tetragonal Sc₂GaAlN₄ (I4̄); DFT (r2SCAN); theoretical widest DOS gap near the Fermi level E_F 3.195 eV; theoretical E_gap (HOMO-LUMO) 3.195 eV
monoclinic PbSnSSe (P2₁/m); DFT (r2SCAN) (remark: doubtful: the cell's symmetry or starting geometry may have kept it from a lower structure); theoretical widest DOS gap near the Fermi level E_F 0.736 eV; theoretical E_gap (HOMO-LUMO) 0.736 eV
moissanite-6H (SiC); mBEEF; theoretical widest DOS gap near the Fermi level E_F 2.496 eV; theoretical E_gap (HOMO-LUMO) 2.496 eV [measured: band gap 3.02 eV (6-layer polytype, optical)]
rhombohedral TeO₃ (R3̄c), Si_Te defect, 1 out of 8; hybrid DFT (HSE06); theoretical widest DOS gap near the Fermi level E_F 1.598 eV; theoretical E_gap (HOMO-LUMO) 0.707 eV; cell spin magnetic moment 2 μ_B; largest local spin magnetic moment μ_spin 0.296 μ_B [measured: undoped TeO3 (VF3-type rhombohedral (phase I, beta-TeO3), R-3c): band gap 3.25 eV (powder)]
α-PbO, Ag_Pb defect, 12.5% Ag substitution; DFT (r2SCAN); theoretical widest DOS gap near the Fermi level E_F 0.728 eV; theoretical E_gap (HOMO-LUMO) 0.528 eV [measured: PbO (P4/nmm): band gap 1.94 eV (an indirect gap, at 300 K, by optical absorption, on a single crystal)]
tetragonal MgBi₂O₆ (P4₂/mnm), Ga_Mg defect, 1 out of 4; hybrid DFT (HSE06); theoretical widest DOS gap near the Fermi level E_F 0.555 eV; theoretical E_gap (HOMO-LUMO) 0.000 eV [measured: MgBi2O6 (P42/mnm): band gap 1.8 eV (approximate, n-type conducting)]
Li2HgBr4 (P-42m); TPSSh; theoretical widest DOS gap near the Fermi level E_F 3.122 eV; theoretical E_gap (HOMO-LUMO) 3.122 eV
Cs4KCuO2Se (P4/mmm), neutral Cu-on-Se antisite, 36-atom cell; DFT (PBEsol) (remark: doubtful); theoretical widest DOS gap near the Fermi level E_F 0.548 eV
monoclinic Cs₂TiF₄Cl₂ (C2/m), S_Cl defect, 1 out of 8; r2SCAN0 (remark: doubtful); theoretical widest DOS gap near the Fermi level E_F 3.181 eV
monoclinic Ag₃SiF₇ (Cm), Pb_Ag defect (3-fold site), 1 out of 9; hybrid DFT (HSE06); theoretical widest DOS gap near the Fermi level E_F 2.718 eV; theoretical E_gap (HOMO-LUMO) 0.000 eV
post-perovskite MnGeO₃, neutral V_Ge defect, simulation box of 30 atoms; hybrid DFT (HSE06) (remark: not the ground state); theoretical widest DOS gap near the Fermi level E_F 1.908 eV; theoretical E_gap (HOMO-LUMO) 1.908 eV; cell spin magnetic moment 26 μ_B; largest local spin magnetic moment μ_spin 4.602 μ_B
triclinic NbSi₇N₈O₄ (P1), near configuration; DFT (r2SCAN) (remark: doubtful: the cell isn't fully relaxed); theoretical widest DOS gap near the Fermi level E_F 2.163 eV; theoretical E_gap (HOMO-LUMO) 1.174 eV
tetragonal Al₃BN₂P₂ (P4̄m2); hybrid DFT (HSE06); theoretical widest DOS gap near the Fermi level E_F 1.081 eV; theoretical E_gap (HOMO-LUMO) 1.081 eV
tetragonal Ca₂TeF₂ (I4/mmm), La_Ca defect, 1 out of 10; SCAN; theoretical widest DOS gap near the Fermi level E_F 1.629 eV; theoretical E_gap (HOMO-LUMO) 0.646 eV
Fr3Cu3As2 (R-3m), C substituting for As, 1 in 8; DD-r2SCANH; theoretical widest DOS gap near the Fermi level E_F 1.561 eV; theoretical E_gap (HOMO-LUMO) 1.561 eV; cell spin magnetic moment 1 μ_B; largest local spin magnetic moment μ_spin 0.249 μ_B
monoclinic ZnV₂O₆ (C2); DD-r2SCANH (remark: doubtful: this method may have relaxed the cell to another structure than the given one); theoretical widest DOS gap near the Fermi level E_F 4.948 eV; theoretical E_gap (HOMO-LUMO) 4.948 eV [measured: ZnV2O6 (C2/m): band gap 2.09 eV (powder, diffuse reflectance)]
Rb2SrSn2Se4 (C2/m), I substituting for Se (7-fold site), 1 in 12; hybrid DFT (HSE06); theoretical widest DOS gap near the Fermi level E_F 0.822 eV; theoretical E_gap (HOMO-LUMO) 0.822 eV; cell spin magnetic moment 1 μ_B; largest local spin magnetic moment μ_spin 0.266 μ_B
alpha-CuInSe₂, Ca_In defect, 1 out of 8; hybrid DFT (HSE06); theoretical widest DOS gap near the Fermi level E_F 0.847 eV; theoretical E_gap (HOMO-LUMO) 0.000 eV [measured: undoped CuInSe2 (chalcopyrite, I-42d): band gap 1.04 eV (single crystal, 300 K, spectroscopic ellipsometry)]
cubic NaRaIrH₆ (F4̄3m); PBEsol+D3(BJ)-ATM; theoretical widest DOS gap near the Fermi level E_F 3.132 eV; theoretical E_gap (HOMO-LUMO) 3.132 eV
tetragonal Ba₃In₂O₅Cl₂ (I4/mmm); hybrid DFT (HSE06); theoretical widest DOS gap near the Fermi level E_F 2.941 eV; theoretical E_gap (HOMO-LUMO) 2.941 eV
wurtzstannite Cu₂HgGeS₄; hybrid DFT (HSE06); theoretical widest DOS gap near the Fermi level E_F 1.239 eV; theoretical E_gap (HOMO-LUMO) 1.239 eV [measured: band gap 1.6 eV (high-temperature orthorhombic)]
Cd2Zn3S2Se3 (Cm); hybrid DFT (HSE06); theoretical widest DOS gap near the Fermi level E_F 1.764 eV; theoretical E_gap (HOMO-LUMO) 1.764 eV
orthorhombic ordered CdS₀.₅Se₀.₅ (I2₁2₁2₁), I_S defect (site 1 of 2), 1 out of 8; DFT (PBEsol); theoretical widest DOS gap near the Fermi level E_F 0.675 eV; theoretical E_gap (HOMO-LUMO) 0.000 eV
orthorhombic ordered Mg₀.₇₅Hg₀.₂₅S (Cmmm), neutral S_Hg defect, simulation box of 32 atoms; hybrid DFT (HSE06); theoretical widest DOS gap near the Fermi level E_F 1.097 eV; theoretical E_gap (HOMO-LUMO) 1.097 eV
monoclinic CdZn₅S₅Se (Cm); mBJ; theoretical widest DOS gap near the Fermi level E_F 2.809 eV; theoretical E_gap (HOMO-LUMO) 2.809 eV
rhombohedral LiScPb₂O₆ (R3), neutral V_Li defect, simulation box of 40 atoms; optB88-vdW; theoretical widest DOS gap near the Fermi level E_F 0.998 eV; theoretical E_gap (HOMO-LUMO) 0.000 eV
Sc2BiSbTe6 (Cm), neutral Sc interstitial, 30-atom cell; r2SCAN+D3(BJ)-ATM (remark: doubtful: the moment doesn't fit the electron count, so bands are partly filled on this k-mesh); theoretical widest DOS gap near the Fermi level E_F 0.287 eV; theoretical E_gap (HOMO-LUMO) 0.000 eV
antiperovskite Rb₃AuO (Pm3̄m), Zn_Au defect, 1 out of 7; hybrid DFT (HSE06); theoretical widest DOS gap near the Fermi level E_F 0.851 eV; theoretical E_gap (HOMO-LUMO) 0.000 eV
beta-TaNO (P21/c), Mg substituting for Ta, 1 in 8; HSE03 (remark: doubtful: the cells may be in different spin or electronic states, so their differences needn't come from the stated change); theoretical widest DOS gap near the Fermi level E_F 1.208 eV; theoretical E_gap (HOMO-LUMO) 1.208 eV [measured: undoped TaNO (P21/c): band gap 2.5 eV]
orthorhombic Ag₃AsS₄ (Pmn2₁), Bi_Ag defect (site 1 of 2), 1 out of 12; mBJ; theoretical widest DOS gap near the Fermi level E_F 1.527 eV; theoretical E_gap (HOMO-LUMO) 1.527 eV
orthorhombic NaAlP₂S₆ (Fdd2), neutral V_S defect (site 2 of 3), simulation box of 40 atoms; DD-RSH-CAM; theoretical widest DOS gap near the Fermi level E_F 3.986 eV; theoretical E_gap (HOMO-LUMO) 3.986 eV
In3Ga2AlN6 (P2), neutral N vacancy (next to 2 Ga and 2 In), 24-atom cell; DFT (r2SCAN) (remark: doubtful: the moment doesn't fit the electron count, so bands are partly filled on this k-mesh); theoretical widest DOS gap near the Fermi level E_F 1.353 eV; theoretical E_gap (HOMO-LUMO) 0.000 eV